First-principles data

Within PET-OMat-S (machine-learned potential), AuPdCa2 [Fm-3m] (+1% biaxial strain in the (110) plane) is found to have a volume of 24 Å³ per atom.

Within OFR2, AlB2 [P6/mmm] is found to have a volume of 9 Å³ per atom.

Within r²SCAN, GaRhRuHf [F-43m] (+1.5% biaxial strain in the (001) plane) is found to have a volume of 15 Å³ per atom.

MgZnSe2 [Pmc21] was studied in MS0, where its electron effective mass equals 0.18 electron masses.

Within GGA-PBEsol, HfPtSi [Pnma] (remark: without LO-TO splitting) is found to have a highest zone-center phonon of 400 cm⁻¹.

Pt2CuAl3 [P4/mmm] was studied in r²SCAN, where its volume equals 14 Å³ per atom.

HgAg2GeS2Se2 [Fmm2] was studied in HSE, where its calculated band gap equals 0.9 eV.

Within HISS, Na2BaSrP2 [P-4m2] is found to have an elastic constant C13 of 16.99 GPa, an elastic constant C33 of 66.17 GPa, an elastic constant C44 of 11.12 GPa, a Poisson's ratio (Hill average) of 0.295, a longitudinal speed of sound in a polycrystal of 4.266 km/s and a transverse speed of sound in a polycrystal of 2.302 km/s.

Within PET-OMat-S (machine-learned potential), PtAs [P-3m1] is found to have a volume of 20 Å³ per atom.

In2Ni4Ti4SbAs [I-4] was studied in GGA-PBEsol, where its elastic constant C13 equals 90.93 GPa, its elastic constant C33 equals 239.8 GPa, its elastic constant C44 equals 70.35 GPa, its Poisson's ratio (Hill average) equals 0.278, its longitudinal speed of sound in a polycrystal equals 5.722 km/s and its transverse speed of sound in a polycrystal equals 3.174 km/s.

Within r²SCAN, SrNa2SbH [P4/mmm] is found to have a hole mass (harmonic mean over directions) of 0.288 m_e.

calcium orthovanadate [C2/m] was studied in AM05, where its calculated band gap equals 3.4 eV. When Ca3V2O8 (R3c) is measured, the optical gap is 3.55 eV (powder, UV-vis diffuse reflectance onset).